Simulation summary

Sc2Fe5ZnB2 [P4/mbm, no. 127] was studied in r²SCAN, where its cell volume per atom equals 11.9 A^3/atom.
CuMg30AlO32 [P4/mmm] was studied in r²SCAN, where its cell volume per atom equals 9.3 A^3/atom.
C17H16ClCuN3O2 [P21] was studied in r2SCAN+rVV10, where its cell volume per atom equals 10.0 A^3/atom.
C15H14N2O2 [Pc] was studied in r2SCAN+rVV10, where its cell volume per atom equals 9.2 A^3/atom.
Within r2SCAN+rVV10, CsLiBaI4 [P21/m, no. 11] is found to have a cell volume per atom of 42.8 A^3/atom.
Within r²SCAN, Ag5Ga2Al4 [C2/m, no. 12] is found to have a cell volume per atom of 18.1 A^3/atom.
CsNaNpTe3 [P21/m, no. 11] was studied in r2SCAN+rVV10, where its cell volume per atom equals 39.3 A^3/atom.
Within r²SCAN, bixbyite-type Pr2O3 is found to have a cell volume per atom of 17.9 A^3/atom. In experiments on Pr2O3 (P321), the volume is 15.40 Å³/atom (diffraction).
Within r²SCAN, TiNb2Ir [P42/mmc, no. 131] is found to have a cell volume per atom of 16.6 A^3/atom.
Within r²SCAN, Ag4SnSe5 [I4/m, no. 87] is found to have a cell volume per atom of 21.8 A^3/atom.
CaCoRhAs2 [I-4m2, no. 119] was studied in r²SCAN, where its cell volume per atom equals 17.4 A^3/atom.
NaTlOsF6 [P312, no. 149] was studied in r²SCAN, where its cell volume per atom equals 18.3 A^3/atom.
KNa2CuH4 [I-4, no. 82] was studied in r²SCAN, where its cell volume per atom equals 15.2 A^3/atom.
Within r²SCAN, Sc2Ru5B2Sb [P4/mbm, no. 127] is found to have a cell volume per atom of 13.7 A^3/atom.
Tl2SmTbS4 [P2/m] was studied in r2SCAN+rVV10, where its cell volume per atom equals 26.4 A^3/atom.
Within r2SCAN+rVV10, RbGaSn2F8 [P-1, no. 2] is found to have a cell volume per atom of 15.9 A^3/atom.
Within r²SCAN, CsRbPtF6 [P-31c] is found to have a cell volume per atom of 21.4 A^3/atom.
Within r²SCAN, Ba3RhZn3 [C2/m, no. 12] is found to have a cell volume per atom of 30.3 A^3/atom.
Within r2SCAN+rVV10, Cs3RbAu2Bi2 [Pm, no. 6] is found to have a cell volume per atom of 41.5 A^3/atom.
Ca2AgZn3Ge4 [P-4m2, no. 115] was studied in r²SCAN, where its cell volume per atom equals 19.5 A^3/atom.
La6Ru2PdBr3 [C2/m] was studied in r2SCAN+rVV10, where its cell volume per atom equals 29.3 A^3/atom.
Within r²SCAN, Ti5Mn [P4/mmm] is found to have a cell volume per atom of 16.1 A^3/atom.
Within r²SCAN, Y3O2N [Pnma, no. 62] is found to have a cell volume per atom of 14.0 A^3/atom.
MgAg2Al2 [C2/m, no. 12] was studied in r²SCAN, where its cell volume per atom equals 17.4 A^3/atom.
Within r2SCAN+rVV10, ZrSnBr6 [C2/m] is found to have a cell volume per atom of 32.7 A^3/atom.
Within r2SCAN+rVV10, MgBi2 [I4/mmm] is found to have a cell volume per atom of 28.6 A^3/atom.
Sc3ZnO [P63/m, no. 176] was studied in r²SCAN, where its cell volume per atom equals 16.7 A^3/atom.
Ba3CuOs2O9 [C2/m, no. 12] was studied in r²SCAN, where its cell volume per atom equals 13.3 A^3/atom.
CdH2I5 [P1, no. 1] was studied in r2SCAN+rVV10, where its cell volume per atom equals 38.7 A^3/atom.
Ca2GaBi4 [I4/mmm, no. 139] was studied in r2SCAN+rVV10, where its cell volume per atom equals 30.6 A^3/atom.
Within r²SCAN, Ca8PtZn2 [Cm] is found to have a cell volume per atom of 32.9 A^3/atom.
Within r2SCAN+U+rVV10, CdMnCl4 [R-3m, no. 166] is found to have a cell volume per atom of 23.8 A^3/atom.